Simulation summary

formula & functional & volume [Å³ per atom] & observed \\
\hline
zircon-type HoVO$_{4}$ & r2SCAN, at 300 K with vibrations & 13 & volume = 12.98 Å³/atom (diffraction) \\